- W4S5Se3 in Pm, Pm order with 54% unlike pairs: optB88-vdW calculated energy gap 0.88 eV
- Sn8Ge7C in F-43m: DFT-PBEsol formation energy from the elements 0.20 eV per atom
- cubic barium zirconium oxide in No. 221, at 1.5 GPa: DFT (LDA) lowest q = 0 optical phonon frequency ν_opt (minus sign if imaginary) 104.8 cm-1, average electronic part of the relative permittivity 4.924, isotropically averaged refractive index n(λ → ∞) 2.219, optical birefringence (extraordinary minus ordinary) 0.000 [experiment: BaZrO3 (Pm-3m) at ambient pressure: electronic permittivity 4]
- HgZn3S2Se2 in Pmm2: DFT-PBEsol calculated min. direct gap 0.649 eV
- L10 NiFe in P4/mmm, +1% biaxial strain in the (001) plane, other dimensions held: DFT-PBE density of electronic states g(E) within roughly 0.2 eV on either side of the Fermi level 0.653 states/eV per atom, average Fermi velocity 4.451 10⁵ m/s, spin polarization near the Fermi level -49.73 %, maximum atom-resolved spin moment 2.672 Bohr magnetons, energy difference ΔE with respect to the unstrained lattice 2.733 meV/atom, average in-plane stress (tensile positive) 4.146 GPa [experiment: unstrained Fe0.5Ni0.5 (alloy, Fm-3m): ordered moment 2.6 μB (for Fe, neutron diffraction and magnetometry)]
- MoWP₃N in No. 8: DFT-PBEsol volume 13.0 A^3/atom
- BiGa₅ in No. 166: DFT-PBEsol density of electronic states g(E) within roughly 0.2 eV on either side of the Fermi level 0.419 states/eV per atom
- InYSc₂O₆ in No. 8: SevenNet-0 (machine-learned potential) bulk modulus K 128 GPa
- PtTaGe in No. 129, at 6 GPa: DFT-r2SCAN density of electronic states g(E) within roughly 0.2 eV on either side of the Fermi level 0.631 states/eV per atom
- B1 magnesium monosulfide, +2% biaxial strain in the (001) plane: DFT-PBEsol directionally averaged hole effective mass (harmonic mean) 0.477 m₀, energy difference ΔE with respect to the unstrained lattice 6.782 meV/atom, average in-plane stress (tensile positive) 3.043 GPa
- Ag2CuSn in P3m1: DFT (LDA) average Fermi velocity 9.469 10⁵ m/s
- NbTaLi₂O₆ in No. 146, -2% biaxial strain in the (0001) plane: HSE06@PBE calculated min. direct gap 5.551 eV
- Pb₄Pt in No. 125: DFT-PBEsol volume 26.5 A^3/atom [experiment: volume 26.55 Å³/atom (diffraction)]
- strontium zirconium trioxide (SrZrO₃) in No. 74, +2.4% shear strain between [010] and [001]: HSE06@PBE calculated energy gap 5.52 eV
- Ni₂TiCoGe₄ in No. 6: PET-OMAD-S (machine-learned potential) volume 13.9 A^3/atom
- Al2NP in P3m1, +2.4% biaxial strain in the (0001) plane, other dimensions held: PET-OMat-S (machine-learned potential) (remark: without LO-TO splitting) highest Γ-point phonon frequency 608 cm-1